WMo3S8 (Cm), +2% uniaxial strain along [010] by vdW-DF-cx -> volume per atom 17.7 Å³ per atom
CoPd2NiGe4 (Pm), -1.5% uniaxial strain along [001] by LDA -> volume per atom 14.0 Å³ per atom
orthorhombic InNbO4 (Cmmm, #65), biaxial ε_∥ = +2.4%, (010) plane by PBEsol -> volume per atom 12.8 Å³ per atom [expt.: unstrained InNbO4 (P2/c): volume = 11.96 Å³/atom (diffraction)]
K2TeI6 (Fm-3m) by PBEsol -> volume per atom 41.8 Å³ per atom
tetragonal MnO2 (P42nm, #102) by MACE-MPA-0 (machine-learned potential) -> volume per atom 9.8 Å³ per atom [expt.: MnO2 (P42/mnm): volume = 9.30 Å³/atom (diffraction)]
orthorhombic BP (Fmm2, #42) by r2SCAN+rVV10 -> volume per atom 16.8 Å³ per atom [expt.: BP (F-43m): volume = 11.68 Å³/atom (diffraction)]
monoclinic Pt2IrNiSi4 (Pm, #6), +3% [001] uniaxial strain by PBE -> volume per atom 14.6 Å³ per atom
monoclinic Zn2BiNbN4 (Pm, #6), biaxial ε_∥ = +1.5%, (010) plane by PBEsol -> volume per atom 13.4 Å³ per atom
CaV2O6 (C2/m) by PET-OMat-S (machine-learned potential) -> volume per atom 15.9 Å³ per atom
C15 MgCu2, 15 GPa by SevenNet-0 (machine-learned potential) -> volume per atom 12.8 Å³ per atom [expt.: MgCu2 (Fd-3m) at ambient pressure: volume = 14.42 Å³/atom (diffraction)]
tetragonal Pb2TiTaO6 (P4/mmm, #123) by MACE-MPA-0 (machine-learned potential) -> volume per atom 13.3 Å³ per atom
tetragonal Sr2NbZrO6 (P4/mmm, #123) by MACE-MPA-0 (machine-learned potential) -> volume per atom 14.2 Å³ per atom
orthorhombic ZrGe3O8 (C222, #21), biaxial ε_∥ = +0.5%, (001) plane by PET-OMat-S (machine-learned potential) -> volume per atom 11.8 Å³ per atom
orthorhombic ScZrGa2 (Pmmm, #47), biaxial ε_∥ = +1%, (001) plane by PBEsol -> volume per atom 18.2 Å³ per atom
trigonal Mo2SeTe3 (P3m1, #156), biaxial ε_∥ = -1.5%, (0001) plane by PET-OMAD-S+D3(BJ) (machine-learned potential) -> volume per atom 21.3 Å³ per atom
InScAl2N4 (P-42m) by PBE -> volume per atom 12.8 Å³ per atom
Co2Pd (Immm), -1.5% biaxial strain in the (001) plane by SevenNet-0 (machine-learned potential) (remark: doubtful: it relaxed to a cell whose proportions differ from the given one's by over 8%) -> volume per atom 12.7 Å³ per atom
Ga6P2AsSb3 (Pm), -0.8% biaxial strain in the (001) plane by PBEsol -> volume per atom 24.3 Å³ per atom
cubic LiAlIr4O8 (F-43m, #216) by MACE-MPA-0 (machine-learned potential) -> volume per atom 11.1 Å³ per atom
CoNiF6 (P42nm) by PBE+U -> volume per atom 11.7 Å³ per atom
Ba2ZrSnS6 (P4/mmm) by MACE-MPA-0 (machine-learned potential) -> volume per atom 25.8 Å³ per atom
alpha-V2O5 (Pmmn, #59), biaxial ε_∥ = -1.5%, (100) plane by r2SCAN -> volume per atom 12.3 Å³ per atom [expt.: unstrained V2O5 (Pmmn): volume = 12.91 Å³/atom (diffraction)]
In2Ga3As5 (R3m) by PET-MAD-S 1.6 (machine-learned potential) -> volume per atom 25.1 Å³ per atom
monoclinic Sn3Si5 (Pm, #6) by GFN1-xTB (tight binding) -> volume per atom 25.5 Å³ per atom